orthorhombic VMg2BiO6 (Pnma) by r2SCAN+D3 (remark: of the electrons alone, at long wavelengths) → refractive index (RI) 1.95, n_max − n_min 0.142
D024 Pd3Ti (P6_3/mmc) by PBE+D3 → cell volume per atom 15 Å^3/atom; vs lab value: Pd3Ti (Pm-3m): volume = 13.94 Å³/atom (diffraction)
oldhamite (CaS) by r2SCAN-L → formation energy per atom -2.4 eV/atom; vs lab value: formation enthalpy = -114 kcal/mol
orthorhombic ZrLa2S5 (Pnma), geometry: r2SCAN by r2SCANh → calculated min. direct gap 1.96 eV
orthorhombic IrGe (Pnma) by r2SCAN+D3 → cell volume per atom 15 Å^3/atom; vs lab value: volume = 15.37 Å³/atom (diffraction)
hcp Ho (P63/mmc) by revTPSS → B_0 44 GPa; vs lab value: bulk modulus = 40.2 GPa (CRC handbook value)
Heusler MnRh2Ge by revTPSS (remark: in its own antiferromagnetic order) → net spin moment 0.0 μB/atom; vs lab value: saturation moment per atom = 1.16 μB (L2_1 Heusler)
CdSiP2 (I-42d) by PBE0 → B_0 84 GPa; vs lab value: bulk modulus = 97 GPa (chalcopyrite)
trigonal PtSe2 (P-3m1) by rVV10 → unit cell dimension a 3.833 Å, cell parameter along the c axis 5.168 Å; vs lab value: a = 3.73, c = 5.07 Å (CdI2 type, X-ray diffraction)
BaB6 (Pm-3m) by MS2 → C33 416 GPa, C44 113 GPa, C66 113 GPa
monoclinic ZrO2 (P21/c) by r2SCAN → calculated VBM–CBM gap 4.2 eV; vs lab value: band gap = 5.5 eV
BaGa4Se7 (Pc) by r2SCAN → unit cell dimension a 7.697 Å, unit-cell edge length b 6.580 Å, cell parameter along the c axis 14.876 Å, angle between the a and c axes 120.96 °; vs lab value: a = 7.625, b = 6.511, c = 14.702 Å (X-ray diffraction, on the paper's own axes)
orthorhombic Ir2S3 (Pbcn) by BEEF-vdW → unit cell dimension a 8.572 Å, unit-cell edge length b 6.082 Å, cell parameter along the c axis 6.220 Å
bismuthinite (Bi2S3) (Pnma) by revPBE+D3 → C33 78.1 GPa, C44 39.0 GPa, C66 17.9 GPa
rhombohedral Ag5IO6 (R-3c) by HSEsol → unit cell dimension a 5.849 Å, cell parameter along the c axis 32.183 Å; vs lab value: a = 5.937, c = 32.147 Å (diffraction)
Cs2Ba3(P2O7)2 (P212121) by LDA → formation energy per atom -2.9 eV/atom